DFT results

| compound | symmetry | system | theory | remark | average volume per atom [Å3/atom] | experiment |
|---|---|---|---|---|---|---|
| rhombohedral Al5 As1 Sb4 | R3m, #160 | -2% biaxial strain in the (0001) plane | PET-OMat-S (machine-learned potential) | - | 28.0 | - |
| monoclinic Al2 Ga1 P3 | Cm, #8 | - | CHGNet 0.3.0 (machine-learned potential) | - | 20.9 | - |
| orthorhombic Co1 Ni1 Pd1 Pt1 | Pmmm, #47 | - | optB86b-vdW | - | 13.0 | - |
| Sc2AlAs3 | P-6m2 | - | PBEsol | - | 19.7 | - |
| orthorhombic C4 Ge1 Si5 | Imm2, #44 | - | PET-OMat-S (machine-learned potential) | - | 12.1 | - |
| tetragonal N11 Si6 Y3 | P4bm, #100 | at 9 GPa | PBEsol | - | 11.1 | - |
| trigonal C4 Si3 Ta1 | P3m1, #156 | - | PBEsol | - | 11.3 | - |
| cubic C (carbon) | Fd-3m, #227 | -1.5% biaxial strain in the (111) plane | PET-OMat-S+D3(BJ) (machine-learned potential) | - | 5.5 | unstrained C (Fd-3m): volume 5.67 Å³/atom (313 K, diffraction) |
| Ba2ZrMoO6 | Fm-3m | -1.2% uniaxial strain along [111] | SevenNet-l3i5 (machine-learned potential) | - | 14.7 | - |
| In2AlN3 | I-4m2 | - | PW91 | - | 14.0 | - |
| rhombohedral Al4 As7 Ga3 | R3m, #160 | R3m order with 14% unlike pairs | PBE | - | 23.6 | - |
| cubic Ba1 Bi1 Fe1 O6 Sr1 | F-43m, #216 | - | PET-OMat-S (machine-learned potential) | not the ground state | 14.3 | - |